Task: estimate the r²SCAN result for Zn3Hg2CdSe3S3 (No. 8) (superlattice with a 1 + 1 repeat).
Answer: D_calc 5.975 g cm⁻³, average nearest-neighbor distance 2.454 Å, length of lattice vector a 7.014 Å, b lattice parameter 12.14 Å, lattice constant c 7.196 Å and lattice angle β of the conventional cell 109.0 °

Task: estimate the PBE result for anatase HfO2 (remark: doubtful).
Answer: cell volume per atom 14.1 A^3/atom
In experiments on HfO2 (P21/c), the volume is 11.53 Å³/atom (diffraction).

Task: estimate the HSE06 result for a sheet of InGaSe2 (two layers, parallel, Se over a hollow).
Answer: calculated direct gap Eg,dir 1.848 eV

Task: estimate the PET-OMat-S (machine-learned potential) result for Cu2NiCo (No. 156).
Answer: ΔHf 0.05 eV atom⁻¹

Task: estimate the PBE result for VNbTaC2 (No. 160).
Answer: calculated Eg 0.00 eV

Task: estimate the GLLB-SC result for a two-dimensional structure of BiSbTe3.
Answer: calculated Eg 1.49 eV

Task: estimate the r²SCAN result for Pt2La2SiGe (No. 44) (superlattice with a 1 + 1 repeat).
Answer: DOS within ~0.4 eV of EF 0.594 states/eV per atom

Task: estimate the HSE06@PBE result for a two-dimensional structure of PbBr2 (parallel-stacked bilayer, Br on top of Pb).
Answer: IP 7.50 eV

Q: What does PBE+SOC give for a two-dimensional structure of MoSeTe (parallel-stacked bilayer, Te on top of Se) (remark: doubtful)?
A: The IP is 5.36 eV.

Task: estimate the PET-OMat-S+D3(BJ) (machine-learned potential) result for a two-dimensional structure of GaInS2 (two monolayers stacked with a 180° twist, sulfur over hollow sites).
Answer: bilayer binding energy 0.281 J m⁻²

Q: What does revPBE give for zinc-blende AlP?
A: The CBM effective mass is 0.34 m₀.

Task: estimate the PBE result for LiB (No. 194) (remark: doubtful: it includes the strain energy of another functional's geometry).
Answer: ΔHf -0.15 eV atom⁻¹

Task: estimate the r²SCAN result for Sn2Ge2S3Se4Te (No. 156) (superlattice with a 2 + 2 repeat).
Answer: calculated Eg 0.00 eV

Task: estimate the r²SCAN result for Li2TaNbO6 (R3) (2 + 2 superlattice).
Answer: hole effective mass (harmonic mean over directions) 2.052 m₀

Task: estimate the PBEsol result for ZnCdS2 (No. 156).
Answer: cell volume per atom 21.8 A^3/atom

Task: estimate the SCAN result for GaBP2 (No. 156).
Answer: calculated Eg 0.58 eV